With WC, we obtain for Ba2ZrPbO6 in P4/mmm an electron effective mass of 0.28 m_e.

Calculations on Ge₄ScBi₃Te₁₀ in Pm with r2SCAN meta-GGA yield an average Sc-site bond length (6 nearest neighbors) of 2.993 Å.

Calculations on GaInSe₃ in P6₃/mmc with DFT (PBEsol) yield a formation enthalpy of -0.37 eV/atom.

With MACE-MPA-0 (machine-learned potential), we obtain for In₂ClI in P4/mmm an elastic stiffness c44 of 2.76 GPa and a Hill-averaged Poisson ratio of 0.353.

With GLLB-SC, we obtain for a freestanding sheet of PtSnS₄ (uniaxial strain of +3% parallel to the shortest primitive vector, no Poisson relaxation) a harmonic mean of the directional hole effective masses of 0.578 m_e.

With DFT (PBE), we obtain for SnGeSeTe in Amm2 (-0.75% equibiaxial strain in (001)) a volume of 28.3 Å^3/atom.

With DFT (PBE), we obtain for rutile-type ZrO2 in P42/mnm (-1% biaxial strain in the (001) plane) a calculated smallest direct gap of 3.686 eV. Experimentally, unstrained ZrO2 (monoclinic, P21/c) has a smallest direct gap of 5.3 eV (electron energy loss spectroscopy).

Calculations on CrTeO3F in P21/c with r2SCAN meta-GGA yield a largest atomic spin magnetic moment of 2.870 μ_B.